Computed values

crystal	space group	case	lab value	theory	remark	result
In	I4/mmm, no. 139	ε_[110] = +1.6%, uniaxial	unstrained In (I4/mmm): plasma energy 10.9 eV (unrestricted Drude plus two-Lorentz fit)	MGGAC	-	density of states within about 0.2 eV of the Fermi energy 0.417 states/eV per atom; average Fermi velocity 16.39 10⁵ m/s; directionally averaged bare plasma frequency 10.64 eV; ⟨ρλ⟩ (orientational average) 7.309 10⁻¹⁶ Ω m²
B₅N₃As₂	Amm2, no. 38	-	-	BEEF-vdW	doubtful: it includes the strain energy of another functional's geometry	E_f -0.2 eV/atom
HfTiSe₂Te₂	P3m1, no. 156	biaxial ε∥ = -2%, (0001) plane	-	HSE06	-	density of states within about 0.2 eV of the Fermi energy 0.220 states/eV per atom
PoAlGaS₄	I4̄, no. 82	-	-	PET-MAD-S 1.6 (machine-learned potential)	-	mean atomic volume 24 Å³ per atom
CrB-type MoB	-	-	-	LDA	-	density of states within about 0.2 eV of the Fermi energy 0.454 states/eV per atom; average Fermi velocity 5.766 10⁵ m/s
W	Im3̄m, no. 229	ε_[111] = -0.5%, uniaxial	unstrained W (Im-3m): volume 15.85 Å³/atom (298 K, diffraction)	PBEsol	-	mean atomic volume 16 Å³ per atom
TiRuAl₄	Amm2, no. 38	-	-	r²SCAN+rVV10	-	E_f -0.5 eV/atom
YVS₄	I4₁/a, no. 88	-	-	HLE17	-	directionally averaged hole effective mass (harmonic mean) 1.427 m₀
Cd2SnO4	Pbam	-2.4% biaxial strain in the (100) plane	-	MACE-MPA-0 (machine-learned potential)	-	minimum optical phonon frequency ω_min at the Γ point (imaginary modes negative) 72.34 cm-1
MgZn₂S₃	P3m1, no. 156	-	-	HLE16	-	computed Eg (direct) 3.900 eV
Zn5S3SeTe	R3m	+3% biaxial strain in the (10-10) plane, other dimensions held	-	PET-OMat-S (machine-learned potential)	without LO-TO splitting	highest-frequency Γ mode without LO–TO splitting 292 cm-1
Cu₂MgGeSe₄	I4̄2m, no. 121	cell parameters taken from Cu₂CdGeSe₄	-	r²SCAN	-	computed Eg (direct) 0.397 eV
enargite-type Cu₃PS₄	-	-	-	r²SCAN+D3(BJ)	-	static k value 10
HfNbN2	Pmma	-	-	r²SCAN	-	ρ 11.16 g/cm³; average nearest-neighbor distance 2.235 Å; length of lattice vector a 5.510 Å; lattice parameter b 3.055 Å; cell length c 5.292 Å; mean distance between the hafnium site and the 6 closest atoms 2.238 Å
BaCdOPo	P63mc	-	-	PET-MAD-S 1.6 (machine-learned potential)	-	elastic constant C44 20.70 GPa; VRH Poisson's ratio 0.303; isotropic aggregate VP 3.222 km s⁻¹; transverse elastic wave velocity in the polycrystal 1.712 km s⁻¹; Debye characteristic temperature from elastic data 185.3 K
HfZrRh₂P₂	R3m, no. 160	-	-	PBEsol	-	static k value 21